DFT results

| Crystal | Symmetry | System | experiment | Method | Remark | Result |
|---|---|---|---|---|---|---|
| Fe<sub>12</sub>Pt<sub>3</sub>Pd | I4/mmm, tetragonal | - | - | MACE-MPA-0 (machine-learned potential) | - | lowest optical-branch frequency at the BZ center (negative for an imaginary mode) 76.25 cm^-1 |
| Hg<sub>5</sub>ZnS<sub>5</sub>Se | P2, monoclinic | - | - | PET-OMAD-S (machine-learned potential) | - | lowest optical-branch frequency at the BZ center (negative for an imaginary mode) 19.81 cm^-1 |
| Fe2Co5Pd3 | P3m1 | - | - | SevenNet-0 (machine-learned potential) | - | lowest optical-branch frequency at the BZ center (negative for an imaginary mode) -38.96 cm^-1 |
| ordered Mg<sub>0.5</sub>Zn<sub>0.5</sub>WO<sub>4</sub> | P2, monoclinic | - | - | MACE-MPA-0 (machine-learned potential) | - | lowest optical-branch frequency at the BZ center (negative for an imaginary mode) 98.67 cm^-1 |
| B<sub>2</sub>NP | P-6m2, hexagonal | - | - | LDA | - | lowest optical-branch frequency at the BZ center (negative for an imaginary mode) -306.9 cm^-1 |
| rutile SnO2 | P42/mnm | +0.8% biaxial strain in the (001) plane | - | rigid-ion Morse (force field) | - | lowest optical-branch frequency at the BZ center (negative for an imaginary mode) 170.2 cm^-1 |
| FeCoNi | P3m1 | - | - | PET-OMat-S (machine-learned potential) | - | lowest optical-branch frequency at the BZ center (negative for an imaginary mode) 100.2 cm^-1 |
| rocksalt HfC | - | -0.5% biaxial strain in the (001) plane | - | PBEsol | - | lowest optical-branch frequency at the BZ center (negative for an imaginary mode) 443.2 cm^-1 |
| LiPtAgGa | F-43m | - | - | PET-OMAD-S (machine-learned potential) | - | lowest optical-branch frequency at the BZ center (negative for an imaginary mode) 134.0 cm^-1 |
| ordered Mo<sub>0.75</sub>W<sub>0.25</sub>S<sub>2</sub> | Pmm2, orthorhombic | - | - | GFN1-xTB (tight binding) | doubtful: it relaxed to a cell whose proportions differ from the given one's by over 8% | lowest optical-branch frequency at the BZ center (negative for an imaginary mode) 21.58 cm^-1 |
| ordered MgS<sub>0.5</sub>Se<sub>0.5</sub> | R-3m, rhombohedral | - | - | PBEsol | - | lowest optical-branch frequency at the BZ center (negative for an imaginary mode) 136.2 cm^-1 |
| In4P2AsSb | P-4m2 | -0.75% biaxial strain in the (001) plane | - | MACE-MPA-0 (machine-learned potential) | - | lowest optical-branch frequency at the BZ center (negative for an imaginary mode) 45.20 cm^-1 |
| ordered ZnS<sub>0.8</sub>Te<sub>0.2</sub> | R3m, rhombohedral | - | - | Stillinger-Weber (force field) | - | lowest optical-branch frequency at the BZ center (negative for an imaginary mode) 45.44 cm^-1 |
| ordered Ge<sub>0.875</sub>Si<sub>0.125</sub> | P3m1, trigonal | -1.5% uniaxial strain along [11-20] | - | r²SCAN | - | lowest optical-branch frequency at the BZ center (negative for an imaginary mode) 53.16 cm^-1 |
| IrCo<sub>2</sub> | P-3m1, trigonal | - | - | SevenNet-l3i5 (machine-learned potential) | - | lowest optical-branch frequency at the BZ center (negative for an imaginary mode) 67.06 cm^-1 |
| w-BN | P6<sub>3</sub>mc, hexagonal | - | BN (hexagonal layered (hBN), P63/mmc): size of the birefringence = 0.9 (single crystal, at 250 nm, optically negative, imaging spectroscopic ellipsometry); BN (zincblende, F-43m): electronic permittivity = 4.46 (300 K), refractive index = 2.117 (nominally at 540-590 nm) | PBE | - | lowest optical-branch frequency at the BZ center (negative for an imaginary mode) 471.7 cm^-1; relative permittivity ε<sub>r</sub> (electronic contribution, averaged over directions) 4.623; n<sub>∞</sub> (orientational average) 2.150; refractive index difference n<sub>e</sub> − n<sub>o</sub> 0.037 |
| ZrSe<sub>2</sub> | - | freestanding sheet, -1.2% uniaxial strain along a shortest lattice vector | - | PBE | - | lowest optical-branch frequency at the BZ center (negative for an imaginary mode) 92.85 cm^-1 |
| RuCuAl<sub>2</sub> | P4/mmm, tetragonal | - | - | PBE | - | lowest optical-branch frequency at the BZ center (negative for an imaginary mode) 135.6 cm^-1 |
| V<sub>2</sub>MnCoAs<sub>2</sub> | R3m, rhombohedral | -4.5% biaxial strain in the (11-20) plane, other dimensions held | - | PET-OMat-S (machine-learned potential) | - | lowest optical-branch frequency at the BZ center (negative for an imaginary mode) 137.5 cm^-1 |
| Ba<sub>2</sub>PbTi<sub>3</sub>O<sub>9</sub> | P4/mmm, tetragonal | - | - | MACE-MPA-0 (machine-learned potential) | - | lowest optical-branch frequency at the BZ center (negative for an imaginary mode) -212.6 cm^-1 |
| MgZnO2 | R3m | -0.8% biaxial strain in the (0001) plane | - | PBE | - | lowest optical-branch frequency at the BZ center (negative for an imaginary mode) 116.3 cm^-1; relative permittivity ε<sub>r</sub> (electronic contribution, averaged over directions) 3.804 |
| hexagonal GaN | - | at 16 GPa | GaN (P63mc) at ambient pressure: electronic permittivity = 5.35, refractive index = 2.29 (300 K, infrared) | PBEsol | - | lowest optical-branch frequency at the BZ center (negative for an imaginary mode) 129.7 cm^-1; relative permittivity ε<sub>r</sub> (electronic contribution, averaged over directions) 5.486; n<sub>∞</sub> (orientational average) 2.342; refractive index difference n<sub>e</sub> − n<sub>o</sub> 0.036 |
| YScSi<sub>2</sub>O<sub>7</sub> | C2, monoclinic | - | - | PBE | - | lowest optical-branch frequency at the BZ center (negative for an imaginary mode) 121.4 cm^-1 |
| ferroelectric LiNbO<sub>3</sub> | R3c, rhombohedral | +3% biaxial strain in the (0001) plane | - | PET-MAD-S 1.6 (machine-learned potential) | - | lowest optical-branch frequency at the BZ center (negative for an imaginary mode) 137.1 cm^-1 |